DFT results

Hf2ZrC3 (hafnium zirconium carbide) (space group P2/m); PBE; volume: 12.8 Å³/atom
La1 O6 Rb1 Sr1 Te1 (space group F-43m), at 1.5 GPa; PBE; volume: 15.8 Å³/atom
CoCuSn2 intermetallic (space group P-3m1), -2.4% biaxial strain in the (11-20) plane; optB86b-vdW; volume: 17.3 Å³/atom
NaBiS2 (sodium bismuth sulfide) (space group Fdd2); MACE-MPA-0 (machine-learned potential); volume: 24.5 Å³/atom
As1 Cd2 I1 (space group R3m); PBE+D3(BJ); volume: 33.0 Å³/atom
Mg3PdCu8 intermetallic (space group P-4m2); SevenNet-l3i5 (machine-learned potential); volume: 14.0 Å³/atom
Sn3SSe2 (space group Cmmm); LDA; volume: 24.9 Å³/atom
LiPdSi2 (lithium palladium silicide) (space group Cmcm); PET-OMat-S (machine-learned potential); volume: 15.9 Å³/atom
Zr2CN (space group Pmmn); PET-OMat-S (machine-learned potential); volume: 12.6 Å³/atom
Ge1 O12 Si4 Sn1 (space group C2), at 2 GPa; PET-OMat-S+D3(BJ) (machine-learned potential); volume: 12.8 Å³/atom
Rb2AuInBr6 (rubidium gold indium bromide) (space group Fm-3m); PBE; volume: 34.2 Å³/atom
PbFCl-type ZrOS, -1% biaxial strain in the (001) plane; SevenNet-l3i5 (machine-learned potential); volume: 13.9 Å³/atom; vs measured: unstrained ZrOS (P213): volume = 15.40 Å³/atom (diffraction)
ordered Cd0.8Hg0.2Se (space group I-4m2), +3% biaxial strain in the (100) plane; CHGNet 0.3.0 (machine-learned potential); volume: 30.4 Å³/atom
YNb3C3 (yttrium niobium carbide) (space group P-6m2); PET-OMAD-S (machine-learned potential) (remark: doubtful: it relaxed to a cell whose proportions differ from the given one's by over 8%); volume: 15.7 Å³/atom
ordered CdS0.5Se0.5 (space group P4/mmm); PBEsol; volume: 21.1 Å³/atom
hcp Y (space group P63/mmc), at 4.5 GPa; PBE; volume: 29.8 Å³/atom; vs measured: Y (P63/mmc) at ambient pressure: volume = 33.18 Å³/atom (diffraction)